With r2SCAN, we obtain for the Tm-Ni-Zn compound Tm6Ni16Zn7 (No. 225) a density ρ of 9.74 g/cm^3, a decomposition energy ΔEd (compound minus competing phases) of 8 meV atom⁻¹ and a density of states at the Fermi level of 0.47 per eV per atom. Calculations on a (0001)-oriented TaTi2C2Sb2 surface (No. 166) with r2SCAN yield a surface energy γ of 0.05 J m-2. With r2SCAN, we obtain for the cobalt nickel germanide Co4Ni5Ge (No. 65) a density ρ of 9.22 g/cm^3, a decomposition energy ΔEd (compound minus competing phases) of 38 meV atom⁻¹, a cohesive energy of the solid of 4.65 eV per atom and a density of states at the Fermi level of 0.76 per eV per atom. Calculations on V9SiO25 (No. 2) with r2SCAN+U yield a V/N of 12.5 Å³ per atom. With r2SCAN+D4, we obtain for Ra2P (R-3m) a formation energy per atom of -0.88 eV per atom. With the study of a defect (r2SCAN, against HSE06's band edges), we obtain for interstitial H in BiCuOTe (P4/nmm) a defect formation energy E_f (EF at midgap, most favorable chemical potentials) of 1.60 eV. With r2SCAN, we obtain for Mg2TeS (Pnma) a net spin moment of 0.00 μ_B/atom. With r2SCAN, we obtain for the (210) surface of CsBaSrLaMg8Al8N16 (I-4) an ionization energy of 2.82 eV. With r2SCAN, we obtain for the strontium yttrium zinc sulfide SrY11Zn2S10 (No. 129) a V/N of 22.2 Å³ per atom. Calculations on the zinc beryllium sulfide ZnBe4S5 (No. 4) (start: r²SCAN) with GW (G₀W₀@r2SCAN) yield a calculated band gap of 5.52 eV. With r2SCAN, we obtain for the Fe-Ni-Cu compound FeNi2Cu (No. 123) a G of 80 GPa and a Young's modulus of 211 GPa. Calculations on the potassium thorium oxide KTh2O2 (No. 139) with r2SCAN (remark: the magnetic order is undecided) yield a max. atomic moment of 0.06 μB, a magnetization of 0.05 T and an absolute spin polarisation at the Fermi level of 22 %. With r2SCAN, we obtain for sodium dichromate (No. 2) a formation energy per atom of -1.96 eV per atom. As measured, it has a formation enthalpy of -1978.6 kJ/mol, or -1.8643 eV/atom (298 K). Calculations on the magnesium iron oxide MgFe2O3 (No. 15) with r2SCAN+U yield a net spin moment of 0.00 μ_B/atom. Calculations on the (110) surface of Cu2Al2Te3Se (C2) with r2SCAN+rVV10 yield a surface energy γ of 0.55 J m-2. With r2SCAN, we obtain for HgLi6Si3Te2S8 (No. 5) a V/N of 21.8 Å³ per atom. With r2SCAN, we obtain for UTaC2 (P63/mmc) a max. atomic moment of 0.98 μB, a magnetization of 0.25 T, an absolute spin polarisation at the Fermi level of 85 % and an energetic preference for ferromagnetism over the lowest-lying alternative ordering of 27 meV per magnetic atom. Calculations on Zr3In (Pm-3m) with r2SCAN yield a V/N of 22.3 Å³ per atom. Measurements on Zr3In (Pm-3m) find a volume of 22.18 Å³/atom (diffraction). Calculations on the rubidium potassium fluoride RbKF2 (No. 194) (start: r²SCAN) with GW (G₀W₀@r2SCAN) yield a calculated band gap of 10.12 eV. With r2SCAN with spin-orbit coupling, we obtain for InClF2 (C2221) a VB-edge spin splitting Δv from r2SCAN of 0.000 meV, a coefficient of the k-linear term in the valence-band-edge spin splitting calculated with r2SCAN of 0.02 eV Å, a r2SCAN Rashba fraction of the VBM spin texture of 0.00 %, a CB-edge spin splitting Δc from r2SCAN of 0.000 meV and a r2SCAN k-linear spin-splitting coefficient at the CBM of 0.01 eV Å. Calculations on Cu2B2O5 (No. 2) with r2SCAN+U+rVV10 yield a formation energy per atom of -1.78 eV per atom. Calculations on the Ca-Ni-Au compound Ca3Ni3Au2 (No. 166) with r2SCAN yield a G of 33 GPa and a Young's modulus of 86 GPa. With r2SCAN, we obtain for Al3Gd2NaSi2O12 (No. 142) a G of 104 GPa and a Young's modulus of 259 GPa. With r2SCAN, we obtain for the scandium zirconium nitride ScZr3N3 (No. 221) a V/N of 13.6 Å³ per atom.